When tetragonal BaWO4 (at a pressure of 4.5 GPa) is calculated with DFT (PBEsol), the minimum optical phonon frequency ω_min at the Γ point (imaginary modes negative) is 54.08 1/cm, the mean electronic dielectric constant ε_∞ is 3.736, the mean long-wavelength refractive index is 1.933 and the signed birefringence (n_ε − n_ω) is 0.007. Measurements on BaWO4 (I41/a) at ambient pressure find a refractive index of 1.84.
When Mg3Pd6Ag2Au (space group C2/m) (+1.6% biaxial strain in the (001) plane) is calculated with optB88-vdW, the calculated bandgap is 0.00 eV.
When wolframite-type InTaO4 ([010] axis strained uniaxially by -1%) is calculated with DFT (PBEsol) (remark: without LO-TO splitting), the top zone-centre optical mode is 805 1/cm. When unstrained InTaO4 (P2/c) is measured, the highest zone-centre phonon is 829 cm⁻¹ (powder, Raman scattering).
We ran DFT (PBEsol) on ZrRuNiZn (space group F-43m, no. 216) (remark: doubtful: two programs disagree under PBEsol) and found that its electron-phonon resistivity at 300 K is 22.0 μΩ-cm.
We ran CHGNet 0.3.0 (machine-learned potential) on Sc2HfWO (space group P4/mmm) and found that its bulk elastic modulus is 120 GPa.
We ran MACE-MPA-0 (machine-learned potential) on ordered Mg0.4Zn0.6Se (space group I4/mmm, no. 139) and found that its minimum optical phonon frequency ω_min at the Γ point (imaginary modes negative) is 31.05 1/cm.
When BaPd2Si (space group R-3m, no. 166) (lattice fixed to that of BaPd2Ga) is calculated with DFT (PBEsol), the calculated bandgap is 0.00 eV.
We ran r2SCAN meta-GGA on CsICl2 (space group R-3m, no. 166) and found that its mean electronic dielectric constant ε_∞ is 3.204, its mean long-wavelength refractive index is 1.790 and its signed birefringence (n_ε − n_ω) is 0.453. In experiments on it, the refractive index is 1.611 (at 589 nm, in the basal plane, grain immersion in white light).
We ran r²SCAN+D3(BJ)-ATM+SOC on Li2AcAlSe3S (space group Cm, no. 8) and found that its average volume per atom is 22.9 A^3/atom.
We ran rev-vdW-DF2 on KRhTe2 (space group P-3m1, no. 164) and found that its effective mass of electrons is 0.26 m0.
We ran DFT (PBEsol) on ordered Hf0.5Ti0.5PdW (space group Imm2, no. 44) ([010] axis strained uniaxially by +2.25%) and found that its average volume per atom is 16.9 A^3/atom.
When WH (space group P6_3/mmc, no. 194) (-4.5% isotropic strain within the (0001) plane) is calculated with r2SCAN meta-GGA, the lattice strain Δd/d_0 of the (0001) planes is 3.618 %.
We ran r²SCAN+D3(BJ) on LaHF2 (space group R3m, no. 160) and found that its hole eff. mass (directional harmonic avg.) is 2.723 m0.
We ran DFT-LDA on Zn2SiO4 phase II (remark: doubtful: it includes the strain energy of another functional's geometry) and found that its formation energy from the elements is -2.29 eV atom⁻¹. In the lab, Zn2SiO4 (R-3) shows a formation enthalpy of -1636.7 kJ/mol (298 K).
We ran MACE-MPA-0 (machine-learned potential) on YZrCu (space group P4/nmm, no. 129) and found that its bulk elastic modulus is 72 GPa.
When Sc4S7O (space group Cm, no. 8) is calculated with r2SCAN meta-GGA, the average volume per atom is 18.7 A^3/atom.